GW (G₀W₀@PBE) run on BAlN₂ (space group P4̄m2, tetragonal) finished: theoretical E_gap = 4.48 eV
optB88-vdW run on fluorite-type AuAl₂ finished: volume = 19.1 Å³/atom [experiment: volume 18.00 Å³/atom (diffraction)]
LDA run on ZnSiBi2 (space group P4/mmm) (remark: doubtful) finished: mean carrier speed at the Fermi energy = 9.434 10⁵ m/s
AM05 run on WC-type NbN (space group P-6m2) finished: DOS(E_F) = 0.116 states/eV per atom, relative total energy (P63/mmc phase taken as zero) = -31.09 meV per atom
vdW-DF2 run on PtNi₃TiSi (space group P3m1, trigonal) (remark: doubtful: it includes the strain energy of another functional's geometry) finished: heat of formation = -0.26 eV per atom
SCAN run on Ru₂Co₃Ni₃ (space group P4mm, tetragonal) finished: average DOS within approximately ±0.2 eV of the Fermi level = 0.826 states/eV per atom, spin polarization near the Fermi level = -32.38 %, largest atomic spin magnetic moment = 2.021 μB
PBEsol run on SrAl₂Ge₂ (space group P3̄m1, trigonal), using the CaAl₂Ge₂ cell parameters finished: ρλ product along [001] = 76.80 10⁻¹⁶ Ω m²
LDA run on BiSb₃SeTe₅, two-dimensional (2D) nanosheet (remark: doubtful) finished: electron affinity (EA) = 4.48 eV